Calculated properties

crystal & symmetry & case & theory & remark & result & measured \\
\hline
orthorhombic MgNi2O4 (magnesium nickel oxide) & Fddd & - & SevenNet-l3i5 (machine-learned potential) & not the ground state & mean atomic volume 10.3 Å3/atom & - \\
orthorhombic InAlO3 (indium aluminum oxide) & Imma & - & DFT-PBEsol & without LO-TO splitting & highest phonon wavenumber at q = 0 (without LO–TO splitting) 715 cm-1 & - \\
rhombohedral Sc3InGaN5 (scandium indium gallium nitride) & R3m & - & DFT (LDA) & - & mean atomic volume 10.8 Å3/atom & - \\
stannite Cu2ZnGeS4 & I-42m & - & DFT-r2SCAN & - & polycrystalline shear modulus in the Voigt-Reuss-Hill approximation 37.10 GPa; Young's modulus (Voigt–Reuss–Hill average) 96.92 GPa; C11 113.8 GPa; C12 68.95 GPa; C13 67.67 GPa & - \\
GaAl3P2Sb2 & P-4m2 & +3% biaxial strain in the (001) plane & PBE0 & - & theoretical minimum direct band gap 2.071 eV & - \\
Mg4Cd3O7 & R-3m & - & SevenNet-l3i5 (machine-learned potential) & - & C44 59.33 GPa; Hill-averaged Poisson ratio 0.307; polycrystalline longitudinal elastic wave velocity vl 6.382 km s⁻¹; polycrystalline shear wave velocity 3.368 km s⁻¹; Debye temperature from elastic constants 499.4 K & - \\
tetragonal CrTaO4 (chromium tantalum oxide) & I41md & +2.4% biaxial strain parallel to (110), zero out-of-plane strain & vdW-DF-C09 & - & largest local spin magnetic moment μ_spin 2.731 μB & - \\
NaSbVO4 & P4322 & - & PBE+U & - & magnetic moment 0.00 μB/atom & - \\
La2Mn2O7 & Fd-3m & - & DFT-PBEsol & - & electron band mass 1.18 m_e & - \\
LaCdCr3O7 & Cmm2 & - & DFT-r2SCAN & - & magnetic moment 0.75 μB/atom & - \\
Na3CuI4 & R-3m & - & r2SCAN+D3(BJ)-ATM & - & theoretical bandgap 2.29 eV & - \\
tetragonal Ga4AlN5 (gallium aluminum nitride) & I-4m2 & +0.75% equibiaxial strain in (100) & DFT-PBE & - & lattice parameter c 22.73 Å; theoretical density 5.350 g/cc; mean distance to the closest neighbouring atom 1.956 Å; minimum distance from N to its nearest neighbors 1.916 Å; maximum distance from N to its first-shell neighbors 1.984 Å; (100) out-of-plane strain -0.369 % & - \\
trigonal Sn3N4 (tin nitride) & P31c & - & DFT-PBEsol & - & ΔHf 0.20 eV per atom & - \\
L10 PdAu & - & - & DFT-PBE & - & theoretical bandgap 0.00 eV & - \\
tetragonal ScInN2 (scandium indium nitride) & I41/amd & - & SevenNet-0+D3(BJ) (machine-learned potential) & - & ΔHf -1.00 eV per atom & - \\
Cd3S2Se & P2/m & - & DFT-PBEsol & doubtful & DOS within ~0.4 eV of EF 0.110 states/eV per atom & - \\
stannite Cu2ZnGeSe4 & I-42m & P = 4 GPa & revPBE & doubtful: the gap is so narrow that the bands may be crossed or inverted & theoretical minimum direct band gap 0.032 eV & Cu2ZnGeSe4 (I-4) at ambient pressure: band gap 1.38 eV (powder, diffuse reflectance) \\
WMoSe4 (tungsten molybdenum selenide) & - & freestanding sheet, -2% equibiaxial in-plane strain & DFT-PBE & - & lowest zone-center optical phonon frequency (negative if imaginary) 105.2 cm-1 & - \\
monoclinic Ge5 Si4 Sn1 & Cm & - & DFT-PBE & - & electron band mass 0.24 m_e & - \\
KNbO2S & P4mm & +1.5% biaxial strain in the (001) plane & DFT-PBEsol & - & theoretical bandgap 1.64 eV & - \\
monoclinic N2 O1 Si1 Ti1 & Cc & +1.2% equibiaxial strain in (010) & DFT-r2SCAN & - & strain-induced change in total energy 2.402 meV atom⁻¹; mean in-plane stress σ∥ (positive = tensile) 2.412 GPa & - \\
TiMoN & C2 & - & DFT-PBEsol & - & DOS within ~0.4 eV of EF 0.623 states/eV per atom; energy difference ΔE with respect to the I-4m2 ordered configuration -15.37 meV atom⁻¹ & - \\
trigonal MgZn2O3 (magnesium zinc oxide) & P3m1 & +2.25% equibiaxial strain in (0001) & mBJ & - & theoretical minimum direct band gap 2.909 eV & MgZn2O3 (alloy, P63mc): band gap 3.99 eV (film, optical transmission) \\
Hf3ZrO8 & P-4m2 & - & mBJ & - & hole eff. mass (directional harmonic avg.) 1.512 m_e & - \\
cubic Be1 O4 S1 & F-43m & - & DFT-PBE & - & theoretical density 1.937 g/cc; mean distance to the closest neighbouring atom 1.490 Å; unit-cell parameter a 7.116 Å; average distance from the Be site to its 4 nearest neighbors 1.616 Å & Be1 O4 S1 (tetragonal, I-4): density 2.5 g/cm³ (298 K) \\
rutile VO2 & - & - & DFT-PBEsol & - & magnetic moment 0.33 μB/atom & - \\
pyrophanite (MnTiO3) & R-3 & - & WC & not the ground state & electron band mass 1.93 m_e & - \\
trigonal Cu2GaAlO4 (copper gallium aluminum oxide) & P-3m1 & +1.2% equibiaxial strain in (0001) & DFT-PBEsol & without LO-TO splitting & highest phonon wavenumber at q = 0 (without LO–TO splitting) 770 cm-1 & - \\
tetragonal KLaTi2O6 (potassium lanthanum titanium oxide) & P4/mmm & - & DFT-r2SCAN & - & theoretical density 5.133 g/cc; mean distance to the closest neighbouring atom 2.101 Å; unit-cell parameter a 3.906 Å; lattice parameter c 7.839 Å; average distance from the K site to its 12 nearest neighbors 2.841 Å & - \\
rhombohedral Li2TaNbO6 (lithium tantalum niobium oxide) & R-3 & - & PBEsol0 & - & theoretical bandgap 5.00 eV & - \\
rhombohedral C6 Hf1 Si5 & R3 & - & GFN1-xTB (tight binding) & - & mean atomic volume 12.0 Å3/atom & - \\
monoclinic Cr2 Fe1 S2 Se2 & C2/m & +1.6% equibiaxial strain in (001) & MACE-MPA-0 (machine-learned potential) & - & mean atomic volume 18.2 Å3/atom & - \\